Simulation summary

We ran HSE on ordered Sn$_{0.125}$Si$_{0.875}$ (Cm) and found that its calculated smallest direct gap is 1.088 eV.
When Co$_3$Ga$_2$Ge$_2$ (Immm) is calculated with r²SCAN, the lattice constant a is 3.885 Å, the lattice constant b is 4.033 Å, the lattice constant c is 11.50 Å, the density is 8.502 g/cm³ and the mean distance to the nearest neighbour is 2.380 Å.
Experiment gives CuSbS2 (Pnma) a band gap of 1.5 eV (direct, p-type). We ran r²SCAN on chalcostibite CuSbS2 (Pnma) (+3% uniaxial strain along [100], other dimensions held) and found that its calculated band gap is 0.93 eV.
When NbB$_4$ (Immm) is calculated with GGA-PBEsol, the elastic Debye temperature is 1001 K.
When ordered K$_{1.5}$Rb$_{0.5}$PdO$_2$ (Cm) is calculated with r²SCAN, the volume is 16.6 Å³ per atom.
When Mg2PbGeN4 (Pmn21) (on the lattice of Mg2SnGeN4) is calculated with HSE, the calculated smallest direct gap is 2.050 eV.
When Be2Zn2STe3 (P-4m2) is calculated with SCAN, the volume is 23.0 Å³ per atom.
We ran DFT-LDA on Sc$_2$NiZn$_3$ (R$\bar{3}$m) and found that its density of states within about 0.2 eV of the Fermi level is 0.713 states/eV per atom.
We ran DFT-LDA on SrBi$_2$S$_4$ (R$\bar{3}$m) and found that its volume is 25.1 Å³ per atom.
When Ir2In2B (Immm) (at 3 GPa) is calculated with TASK, the density of states within about 0.2 eV of the Fermi level is 0.274 states/eV per atom.
When NiAuIn (Imma) (+1% uniaxial strain along [010]) is calculated with HSE, the volume is 18.5 Å³ per atom.
When Ba$_2$TiMnO$_6$ (Fm$\bar{3}$m) (cell parameters taken from Ba$_2$ZrMnO$_6$) is calculated with r²SCAN, the net moment is 0.30 μB per atom.
When AgCdInSe3 (Cm) is calculated with GGA-PBEsol (remark: without LO-TO splitting), the top optical phonon is 217 cm⁻¹.
We ran GGA-PBEsol on AlBAsSb (R3m) and found that its lowest optical phonon at the zone centre (negative if imaginary) is 56.05 cm⁻¹.
In the lab, AlPS4 (P222) shows a volume of 23.99 Å³/atom (diffraction). When AlPS$_4$ (I$\bar{4}$) is calculated with PET-OMat-S (machine-learned potential), the volume is 23.7 Å³ per atom.
When LiScAuAl (F$\bar{4}$3m) is calculated with HSE12s, the elastic constant C44 is 93.00 GPa, the Poisson's ratio (Hill average) is 0.224, the longitudinal speed of sound in a polycrystal is 5.166 km/s, the transverse speed of sound in a polycrystal is 3.080 km/s and the elastic Debye temperature is 399.2 K.
Experimentally, unstrained Al2Se3 (Cc) has a volume of 24.63 Å³/atom (diffraction). When Al2Se3 (Cc) (+1% biaxial strain in the (001) plane) is calculated with PBEsol+D3(BJ), the volume is 23.7 Å³ per atom.
When Sr$_2$Ga$_2$Si$_2$PN$_5$ (P1) is calculated with GGA-PBEsol, the transverse speed of sound in a polycrystal is 3.808 km/s and the elastic Debye temperature is 523.3 K.
We ran MS1 on ordered HgSe$_{0.75}$Te$_{0.25}$ (R$\bar{3}$m) (remark: doubtful) and found that its density of states within about 0.2 eV of the Fermi level is 0.458 states/eV per atom.
When ordered Zr$_{0.5}$Ti$_{0.5}$S$_2$ (P$\bar{3}$m1) (under biaxial strain of -2.25% in the (0001) plane, other dimensions fixed) is calculated with DFT-LDA, the energy relative to the unstrained cell is 12.40 meV/atom and the mean in-plane stress, positive in tension is -4.288 GPa.
When MgLuYAl (F$\bar{4}$3m) is calculated with GGA-PBEsol, the bulk modulus is 60 GPa.
We ran r²SCAN on ordered NaIn$_{0.5}$Ga$_{0.5}$S$_2$ (I$\bar{4}$) and found that its lowest optical phonon at the zone centre (negative if imaginary) is 89.83 cm⁻¹, its mean electronic relative permittivity is 4.236, its long-wavelength refractive index (mean over directions) is 2.058 and its birefringence (extraordinary less ordinary index) is 0.012.
We ran DFT-LDA on Ga$_3$AlN$_3$Sb (P3m1) and found that its energy of formation is -0.51 eV per atom.
We ran GGA-PBEsol on ScZrSnN (P6$_3$mc) and found that its lowest optical phonon at the zone centre (negative if imaginary) is 64.35 cm⁻¹, its resistivity from phonons at 300 K (in the basal plane) is 16.61 μΩ cm, its resistivity from phonons at 300 K (along c) is 36.93 μΩ cm, its electron-phonon coupling constant λ is 0.364 and its electrons' mean free path at 300 K is 8.118 nm.
When LiCu$_2$VS$_3$Se (Cm) is calculated with GGA-PBEsol (remark: doubtful), the mean electron mass is 2.68 electron masses.
We ran HSE on ordered LaCuGe$_{0.5}$Sn$_{0.5}$ (P3m1) (cell parameters taken from Y$_2$Cu$_2$GeSn) and found that its calculated band gap is 0.00 eV.
When SnGeSi$_4$ (P3m1) is calculated with r²SCAN, the volume is 22.8 Å³ per atom.
When BaSiN$_2$ (I$\bar{4}$2d) (under biaxial strain of +2.4% in the (110) plane, other dimensions fixed) is calculated with r²SCAN (remark: without LO-TO splitting), the top optical phonon is 952 cm⁻¹.
When GaNbO4 (I-4m2) is calculated with r²SCAN, the energy of formation is -2.54 eV per atom.
We ran GGA-PBEsol on AlNbO$_4$ (P2/c) and found that its lowest optical phonon at the zone centre (negative if imaginary) is 152.5 cm⁻¹, its mean electronic relative permittivity is 5.051 and its long-wavelength refractive index (mean over directions) is 2.248.
When tetragonal As2BiCsZn4 (P4/mmm, #123) (-1% strain applied along the [001] axis) is calculated with r²SCAN (remark: without LO-TO splitting), the top optical phonon is 216 cm⁻¹.
We ran GGA-PBEsol on Mg$_4$ZnCu$_3$ (P4/mmm) and found that its volume is 15.5 Å³ per atom.